Formula  Symmetry  Case  Theory  Remark  Result  measured
ZrMoCN  R3m  -  WC  -  density of states within about 0.2 eV of the Fermi energy 0.382 states/eV per atom; ⟨v_F⟩ 4.850 10⁵ m/s  -
LiNO3  R-3c  [11-20] axis strained uniaxially by +0.75%  PBEsol  -  mean transverse strain ε_trans -0.161 %  -
CuPtMn2  F-43m  -  WC  not the ground state; doubtful: it includes the strain energy of another functional's geometry  E_f 0.00 eV per atom  -
InGaO3  R-3c  at the lattice parameters of InAlO3  r²SCAN+D3(BJ)  -  computed bandgap energy 2.80 eV  unstrained InGaO3 (β-Ga2O3 type, C2/m): band gap 3.3 eV (approximate)
MgB2F8  P-3m1  -  PBE+D3(BJ)  -  conduction-band effective mass 0.64 m0  -
TaWC  P3m1  -  SevenNet-l3i5 (machine-learned potential)  -  compression modulus 220 GPa  -
Ta2NbCN2  Imm2  +2% biaxial strain in the (001) plane, other dimensions held  PET-OMat-S (machine-learned potential)  -  strain-induced change in total energy 19.45 meV/atom; mean biaxial stress (tension positive) 12.44 GPa  -
AgZrS2  R3m  -  PBEsol  -  density of states within about 0.2 eV of the Fermi energy 0.390 states/eV per atom; ⟨v_F⟩ 4.810 10⁵ m/s  -
wurtzite GaN  P63mc  (0001) in-plane biaxial strain of +2%  Stillinger-Weber (force field)  -  cell volume per atom 11.8 Å³ per atom  unstrained GaN (P63mc): volume 11.52 Å³/atom (diffraction)
LaFe3Si2  P6/mmm  (0001) plane strained biaxially by +2.4%, remaining dimensions unchanged  PBE  -  average nearest-neighbor distance 2.544 angstrom; distance from lanthanum to the closest atom in its first coordination shell 3.136 angstrom; longest La–neighbour distance in the first coordination sphere 3.287 angstrom  -
wurtzite AlP  P63mc  -  r²SCAN+D4  without LO-TO splitting  highest Γ-point phonon frequency 444 cm-1  -
Ba2RuNbO6  P4/mmm  -  MACE-MPA-0 (machine-learned potential)  -  compression modulus 155 GPa  -
CuNbO3  R-3c  [1-100] axis strained uniaxially by -1.2%  LDA  -  a-axis length 5.071 angstrom; length of lattice vector c 14.20 angstrom; density 6.377 g/cm3; average nearest-neighbor distance 1.934 angstrom; distance from oxygen to the closest atom in its first coordination shell 1.915 angstrom; longest O–neighbour distance in the first coordination sphere 1.992 angstrom  -
LaYLu2O6  Pm  [100] axis strained uniaxially by +2%  PET-OMAD-S (machine-learned potential)  -  strain-induced change in total energy 2.607 meV/atom; applied uniaxial stress (σ > 0 for tension) 2.913 GPa  -
CuCo5S8  F-43m  (111) in-plane biaxial strain of -0.5%  PET-OMat-S (machine-learned potential)  -  cell volume per atom 14.7 Å³ per atom  -
GdYBi2  R-3m  at the lattice parameters of GdYSb2  PBEsol  -  largest local magnetic moment (spin contribution) 6.943 μB  -
W3MoSe8  Imm2  -1.5% biaxial strain in the (010) plane  GFN1-xTB (tight binding)  doubtful  conduction-band effective mass 0.59 m0  -
RbGeBr2I  P4/mmm  -  PBE  -  conduction-band effective mass 0.09 m0  -
BaMnCu2  P4/mmm  -  SevenNet-l3i5 (machine-learned potential)  -  C44 37.70 GPa; ν_VRH 0.240  -
Cr2AlTaSe6  R3  -  MACE-MPA-0 (machine-learned potential)  -  isotropic shear modulus μ (Hill approximation) 39.82 GPa; Young's modulus (Voigt–Reuss–Hill average) 97.99 GPa; C11 120.8 GPa; C12 37.93 GPa; C13 34.98 GPa; C33 92.27 GPa  -
Ba2FeVO6  Pmm2  [100] axis strained uniaxially by -1.6%  PBEsol  -  longest V–neighbour distance in the first coordination sphere 1.921 angstrom; mean transverse strain ε_trans 0.698 %  -
Sc4AlN5  I4/mmm  -  PBE  -  a-axis length 3.154 angstrom; length of lattice vector c 22.08 angstrom; density 4.186 g/cm3; average nearest-neighbor distance 2.149 angstrom; distance from nitrogen to the closest atom in its first coordination shell 2.075 angstrom; longest N–neighbour distance in the first coordination sphere 2.309 angstrom  -
Sc2GaN3  P-3m1  [11-20] axis strained uniaxially by -0.8%  PBEsol  -  strain-induced change in total energy 0.737 meV/atom; applied uniaxial stress (σ > 0 for tension) -2.675 GPa  -
WCrN2  P-3m1  -  PBE  -  E_f -0.34 eV per atom  -
Li2CdMn3O8  R-3m  (11-20) in-plane biaxial strain of -1.5%  MACE-MPA-0 (machine-learned potential)  -  strain-induced change in total energy 2.965 meV/atom; mean biaxial stress (tension positive) -2.674 GPa  -
Sr5Si3  I4/mcm  -  PBE  -  computed bandgap energy 0.00 eV  -
Ga3AlN2P2  Cmm2  (001) plane strained biaxially by +3.6%, remaining dimensions unchanged  MACE-MPA-0 (machine-learned potential)  -  lowest zone-centre optic mode frequency (negative when imaginary) 102.0 cm-1  -
BaCaTi2O6  P4/mmm  -  rigid-ion Morse (force field)  -  cell volume per atom 12.1 Å³ per atom  -
Mn2FeCo  P4/mmm  -  MEAM (force field)  -  cell volume per atom 11.7 Å³ per atom  -
In5AlN6  Cm  ε = +2.25% along [100], all other strain components zero  PBEsol  -  strain-induced change in total energy 4.984 meV/atom; applied uniaxial stress (σ > 0 for tension) 5.035 GPa  -
Ba2FeNbO6  P4/mmm  (110) in-plane biaxial strain of -1%  AM05  not the ground state  net magnetization 0.39 Bohr magnetons per atom  -
ordered Sn0.0625Ge0.9375  P3m1  -  GFN1-xTB (tight binding)  -  cell volume per atom 24.8 Å³ per atom  -